We ran LDA on Al1 N1 [#216] and found that its bulk modulus is 213 GPa. Experimentally, Al1 N1 (P63mc) has a bulk modulus of 205 GPa.
When Ge1 Mg1 N2 [#160] ((0001) in-plane biaxial strain of -1.6%) is calculated with PBE0@PBE, the theoretical smallest direct gap is 2.343 eV. Experimentally, Ge1 Mg1 N2 (Pna21) has a band gap of 4.28 eV (film, optical transmittance).